Compound & Space group & System & Functional & Remark & Result & experimental value \\
\hline
Ge$_{2}$SSe & P2$_{1}$/m & - & HSE06@PBE & - & calculated lowest direct band-gap energy E$_{dir}$ 1.681 eV & Ge2SSe (alloy, Pnma): smallest direct gap = 1.38 eV (polarised absorption and photoreflectance) \\
Pt$_{2}$YSi$_{2}$ (100) & P4/nmm & 6.3 Å film & PBE & - & surface formation energy 1.4 J/m2 & - \\
(001) Mn1 O4 W1 surface & #13 & 5.0 Å thick layer & HSE06 & - & conduction band minimum below the vacuum level 3.3 eV & - \\
BaCaTi$_2$O$_6$ & P4/mmm, No. 123 & - & r2SCAN & - & calculated electronic band gap 2.2 eV & - \\
NbTa$_{2}$Ti$_{3}$C$_{6}$ (100) & C2/m & 9.3 Å film & PBEsol & - & work function φ 4.1 eV & - \\
K3TaO8 & I-42m & - & LDA & doubtful: it includes the strain energy of another functional's geometry & formation enthalpy -1.7 eV/atom & - \\
zinc blende InP & F$\bar{4}$3m & - & PBEsol & - & volume 25 Å3/atom & volume = 25.03 Å³/atom (diffraction) \\
Sn3PbSi4C5Ge3 & Pm & - & MACE-MPA-0 (machine-learned potential) & - & B$_{0}$ 89 GPa & - \\
zinc blende GaSb (110) & - & 8.6 Å film & PBE & - & ionization potential 4.4 eV & ionisation energy = 4.91 eV ((110) face) \\
Al$_{2}$RhCo & P4/mmm & - & PBE & - & lattice parameter along the a axis 2.941 angstrom; cell length c 5.829 angstrom; theoretical density 7.108 g/cm^3; average nearest-neighbor distance 2.518 angstrom; shortest interatomic distance d$_{min}$ 2.496 angstrom & - \\
WC-type NbN (11$\bar{2}$0) & P$\bar{6}$m2 & 7.4 Å film & PBE & - & surface formation energy 2.8 J/m2 & - \\
Mg3NH3 & Pm-3m & neutral H vacancy, 56-atom cell & HSE06@PBE & doubtful & total spin magnetic moment of the cell 1 Bohr magnetons & - \\
TaVC$_{2}$ (10$\bar{1}$0) & R$\bar{3}$m & 4.4 Å film & rev-vdW-DF2 & - & average DOS within approximately ±0.2 eV of the Fermi level 0.738 states/eV per atom & - \\
Re$_{2}$SbS$_{2}$ & P2$_{1}$/m & - & PBE & - & theoretical density 9.891 g/cm^3; average nearest-neighbor distance 2.424 angstrom; lattice parameter along the a axis 6.398 angstrom; lattice parameter b 3.159 angstrom; cell length c 9.551 angstrom; conventional unit cell angle β 103.8 deg & - \\
FeCrN$_{2}$ & P3m1 & - & SevenNet-0 (machine-learned potential) & doubtful: it relaxed to a cell whose proportions differ from the given one's by over 8% & B$_{0}$ 132 GPa & - \\
CoAgAl2 & - & (110) film, about 8 Å thick (on the ordered crystal's own axes) & PBEsol & - & average DOS within approximately ±0.2 eV of the Fermi level 0.494 states/eV per atom; largest on-site spin moment 0.069 Bohr magnetons & - \\
PdPtGe$_{2}$ (010) & P2$_{1}$/m & 7.3 Å film & LDA & doubtful: it includes the strain energy of another functional's geometry & surface formation energy 1.5 J/m2 & - \\
Sn2Ge2Te3S3 & P21 & - & GLLB-SC & - & m$_{h}$* (harmonic average over directions) 0.651 mₑ & - \\
Sn$_{6}$As$_{3}$I$_{2}$Cl & C2/m & neutral I antisite on the As site (I$_{As}$) (site 2 of 2), 36-atom cell & PBEsol & - & average DOS within approximately ±0.4 eV of the Fermi level 0.215 states/eV per atom & - \\
ZnCdS$_{2}$ & P3m1 & Se atom occupying a S lattice site (Se$_{S}$) (next to 1 Cd and 3 Zn), 1 in 18 & LDA & doubtful: it includes the strain energy of another functional's geometry & substitution energy 0.3 eV & - \\
alpha-quartz SiO$_{2}$ (0001) & P3$_{2}$21 & 7.3 Å film & PBEsol & - & conduction band minimum below the vacuum level 4.9 eV & SiO2 (phase not stated): electron affinity = 0.9 eV \\
RuO2 & P42/mnm & (100) surface, 8.9 Å film & PBEsol & - & average DOS within approximately ±0.2 eV of the Fermi level 0.551 states/eV per atom & - \\
L12 AlPt$_{3}$ (111) & - & 4.5 Å film & PBEsol & - & surface formation energy 2.0 J/m2 & - \\
NbTaC$_{2}$ & R$\bar{3}$m & neutral Nb antisite on the Ta site (Nb$_{Ta}$), 28-atom cell, from the pure elements & PBEsol & - & ΔE$_{f}$ 0.0 eV & - \\
Ga$_{2}$PAs & C2 & Se atom occupying a P lattice site (Se$_{P}$) (site 3 of 3), 1 in 9 & PBE & doubtful & substitution energy 0.4 eV & - \\
2H beta-GaSe & - & atomically thin sheet, 2 layers & PBE+D3(BJ) & - & m$_{h}$* (harmonic average over directions) 2.073 mₑ & - \\
In (001) & Cmce & 12.6 Å film & PBE & - & work function φ 3.9 eV & In (I4/mmm): work function = 4.09 eV (polycrystal, photoelectric effect) \\
scheelite-type TcRbO$_{4}$ (001) & - & 9.8 Å film & MS2 & doubtful: it includes the strain energy of another functional's geometry & surface formation energy 0.1 J/m2 & - \\
TaHf$_{3}$Si$_{8}$ & C222 & neutral Ta antisite on the Hf site (Ta$_{Hf}$) (next to 4 Hf and 10 Si), 24-atom cell & r2SCAN & - & average DOS within approximately ±0.4 eV of the Fermi level 0.232 states/eV per atom & - \\
Hf2N2ClBr & R3m & - & PBE+D3(BJ) & - & lattice parameter along the a axis 3.582 angstrom; cell length c 28.38 angstrom & - \\
In2PSb & R3m & neutral Sb-on-P antisite, 28-atom cell & PBE & - & average DOS within approximately ±0.4 eV of the Fermi level 0.040 states/eV per atom & - \\
PdPtSbBi & P3m1 & (11-20) surface, 6.3 Å film & PBEsol & - & calculated electronic band gap 0.0 eV & - \\